chromium platinum boride Cr2Pt6B (Fm-3m) by r2SCAN -> theoretical electronic band gap 0.0 eV
Fe2Co5NiPd4 intermetallic (Cm) by HSE06 -> theoretical electronic band gap 0.0 eV
ordered Sc0.2In0.6Ga0.2N (R3m), (11-20) face, 5.2 Å film by HISS -> theoretical electronic band gap 2.0 eV
hafnium sulfide Hf2S3 (C2/m), (010) face, 21.2 Å film by WC -> theoretical electronic band gap 0.0 eV
yttrium scandium zirconium antimonide YSc2ZrSb2 (I4mm) by PBEsol -> theoretical electronic band gap 0.0 eV
Sr3AsBi (Pmmn), (100) face, 7.2 Å film by HSE06 -> theoretical electronic band gap 0.4 eV
BaZn2Sb2 (Pnma), (010) surface, 6.7 Å film by HSE06 -> theoretical electronic band gap 1.1 eV
strontium lead oxide SrPb3O4 (Pm-3m) by HSE06 -> theoretical electronic band gap 0.0 eV
tantalum tin sulfide TaSn3S8 (C2/m), nanosheet, 1 layer by HSE06+D3(BJ) -> theoretical electronic band gap 0.0 eV
yttrium silver sulfide YAgS2 (C2/m) by TASK -> theoretical electronic band gap 3.1 eV
lithium metaplumbate (C2/c) by HSE06 -> theoretical electronic band gap 2.4 eV
Ni3In intermetallic (I4/mmm), (100) face, 7.5 Å film by PBEsol -> theoretical electronic band gap 0.0 eV; vs measured: bulk Ni3In (P63/mmc): band gap 0 eV (a metal, no gap)
iridium manganese telluride Ir2MnTe6 (C2/m), (010) face, 4.0 Å film by r2SCAN -> theoretical electronic band gap 0.0 eV
Hf3TiPt6 (Amm2) by optPBE-vdW -> theoretical electronic band gap 0.0 eV
calcium zirconate (R3c), (11-20) face, 11.3 Å film by HSE06 -> theoretical electronic band gap 5.2 eV
Ba2SnO4 (Ama2) by PBEsol -> theoretical electronic band gap 2.2 eV